DFT results

Compound  Symmetry  Theory  Elastic constant C33 [GPa]  Elastic constant C44 [GPa]  Elastic constant C66 [GPa]  experiment
α-NbO2  I41/a  r2SCANh  408  95.0  58.9  C33 388 GPa (295 K, ultrasonic velocities), C44 94 GPa (low-temperature phase (distorted rutile), at low temperature), C66 57 GPa (295 K, ultrasonic velocities)
CaSnO3  Pnma  r2SCAN+D4  268  81.2  101  -
bixbyite In2O3  -  vdW-DF3-opt2  230  58.6  58.6  -
MnP-type CrAs  -  PBEsol  186  59.6  139  -